C40 NbSi2 [P6222], (0001) surface, 6.6 Å film by r²SCAN+rVV10 => computed band gap 0.00 eV [experiment: bulk NbSi2 (P6222): band gap 0 eV (a metal, no gap)]
K₂HgCl₄(010) surface [C2/m, monoclinic], 8.3 Å film by HSE => computed band gap 4.37 eV
Ba₂SrSeO₆(110) surface [Fm-3m, cubic], 11.8 Å film by r²SCAN => computed band gap 2.35 eV
HgSe [Cmc2₁, orthorhombic] by SOGGA => computed band gap 0.00 eV [experiment: HgSe (F-43m): band gap 0.0 eV (zero-gap material)]
Ag₂GeS₃ [P2₁/c, monoclinic] by r²SCAN => computed band gap 1.34 eV [experiment: Ag2GeS3 (Cmc21): optical gap 2.04 eV (extrapolated as for an indirect gap, at an unstated temperature, by diffuse reflectance, on a polycrystalline sample)]
Ga₅Ge [Cmmm, orthorhombic] by HISS => computed band gap 0.00 eV
Hg₂Zn₃S₄Se(010) surface [Cm, monoclinic], 5.9 Å film by vdW-DF-cx => computed band gap 1.90 eV
Zr₄Ru [I4/m, tetragonal] by HSE => computed band gap 0.00 eV
HfZr₂(10-10) surface [P6/mmm, hexagonal], 17.1 Å film by HISS => computed band gap 0.00 eV [experiment: bulk HfZr2 (phase not stated): band gap 0 eV (a metal, no gap)]
InZnVF₆(11-20) surface [P312, trigonal], 8.0 Å film by HSE => computed band gap 3.29 eV
Zr₂InN(11-20) surface [R-3m, rhombohedral], 9.8 Å film by HSE12s => computed band gap 0.00 eV
Mg2PtH4 [Fmmm] by TM => computed band gap 0.00 eV
Ag₂AsS₃(010) surface [Imm2, orthorhombic], 11.4 Å film by GGA-PBEsol => computed band gap 0.00 eV
Ga4SiO8 [C2/m], (001) surface, 7.5 Å film by r²SCAN => computed band gap 1.65 eV
KNa2Au3C6 [C2/m] by SOGGA => computed band gap 1.29 eV
TaW₂Mo₈(001) surface [C2/m, monoclinic], 5.9 Å film by GGA-PBEsol => computed band gap 0.00 eV
Ga₂GeBi [I-42d, tetragonal] by GGA-PBEsol => computed band gap 0.00 eV
Pt₇Ag₅(100) surface [P2/m, monoclinic], 11.9 Å film by HSE => computed band gap 0.00 eV
Ca, thin film exposing the (0001) face, about 13 Å thick, with Sr for the outermost Ca by HSE => computed band gap 0.00 eV
Mn₃Fe₂Co [Cmm2, orthorhombic] by HSE12 => computed band gap 0.00 eV
Sc4Mn4Si3Ge [Pm] by GGA-PBEsol => computed band gap 0.00 eV
WMo₃ReS₁₀ [Cm, monoclinic] by HISS => computed band gap 0.00 eV
ScRu₃Sn₂(10-10) surface [P-3m1, trigonal], 11.7 Å film by HSE => computed band gap 0.00 eV
Mg6La2Ge3, (10-10) film, about 7 Å thick (on the ordered crystal's own axes), with Pb for the outermost Ge by v2-sregTM => computed band gap 0.00 eV